Calculated properties

Crystal & Space group & System & Theory & Calculated band gap [eV] & expt. \\
\hline
rock-salt NaF & - & at 4 GPa & HSEsol & 9.0 & NaF (Fm-3m) at ambient pressure: band gap 11.5 eV \\
In$_3$BiO$_6$ & R3, #146 & under biaxial strain of +2% in the (11$\bar{2}$0) plane & HSE06@PBE & 2.7 & - \\
Hf4S7Se & R3m & - & optB88-vdW & 0.5 & - \\
HgBr$_2$ & - & sheet & HSE06@PBE & 3.3 & - \\
WNa$_2$O$_4$ & Fd$\bar{3}$m, #227 & under biaxial strain of +0.8% in the (001) plane & r2SCAN meta-GGA & 5.4 & - \\
wurtzite BN & - & under biaxial strain of +2% in the (0001) plane & HSEsol & 6.6 & unstrained BN (phase not stated): band gap 6.4 eV (300 K, indirect) \\
NbTaC$_2$ & P$\bar{6}$m2, #187 & under biaxial strain of +0.75% in the (0001) plane & DFT (PBE) & 0.0 & - \\
AgHgPd$_2$ & C2/m, #12 & under biaxial strain of -1% in the (010) plane & r2SCAN meta-GGA & 0.0 & - \\
Ru$_2$Ba$_2$N$_3$F$_3$ & Fmm2, #42 & under uniaxial strain of +1.6% in the [100] direction, other dimensions fixed & DFT-LDA & 0.0 & - \\
Nb$_2$PdS$_3$Se$_3$ & Cm, #8 & +1.6% strain applied along the [010] axis & vdW-DF2 & 0.0 & - \\
W$_4$SSe$_6$Te & Cm, #8 & - & r2SCAN meta-GGA & 1.0 & - \\
Al$_3$In$_3$N$_4$As$_2$ & P3m1, #156 & under biaxial strain of -1.5% in the (0001) plane & LAK & 0.0 & - \\
rock-salt InN & Fm-3m & - & vdW-DF-cx & 0.0 & InN (P63mc): band gap 0.7 eV (approximate) \\
Si-III & - & under biaxial strain of +1% in the (001) plane & SCC-DFTB (tight binding) & 0.0 & unstrained Si (BC8, Ia-3): band gap 0.03 eV (direct) \\
Cd$_2$SSe & P$\bar{4}$m2, #115 & +2% strain applied along the [100] axis & HSE06@PBE & 1.5 & - \\
Al$_2$YLaO$_6$ & R32, #155 & -0.8% strain applied along the [0001] axis & DFT (PBE) & 4.5 & - \\
Sn2ZrTiO6 & Fm-3m & on the lattice of Pb2ZrTiO6 & HSE06 hybrid DFT & 2.7 & - \\
Pd$_2$HfTe$_4$Se$_2$ & P3m1, #156 & - & HSE06 hybrid DFT & 0.0 & - \\
Ge$_4$SSe$_3$ & Pmm2, #25 & at 6 GPa & PBE+D2 & 0.0 & GeS0.25Se0.75 (alloy, Pnma): band gap 1.27 eV (nanostructure, diffuse reflectance) \\
Al$_7$Cu$_3$Ir$_2$Ru$_2$ & P4mm, #99 & under biaxial strain of -2.4% in the (100) plane & DFT (PBE) & 0.0 & - \\
Ta$_2$O$_5$ & Pmmn, #59 & +2.25% biaxial strain in (001), no Poisson relaxation & HSE06 hybrid DFT & 3.6 & unstrained Ta2O5 (phase not stated): band gap 4.1 eV (approximate value) \\
ZnMgNa$_2$As$_2$ & P$\bar{4}$m2, #115 & under biaxial strain of +1% in the (001) plane & HSE06@PBE & 1.3 & - \\
CsBr & Fm$\bar{3}$m, #225 & using the CsCl cell parameters & HSE06@PBE & 5.8 & unstrained CsBr (Pm-3m): band gap 7.3 eV \\
GaAlCu$_2$O$_4$ & P$\bar{3}$m1, #164 & - & DFT (PBEsol) & 1.4 & CuAl0.5Ga0.5O2 (alloy, R-3m): band gap 2.84 eV (optical absorption) \\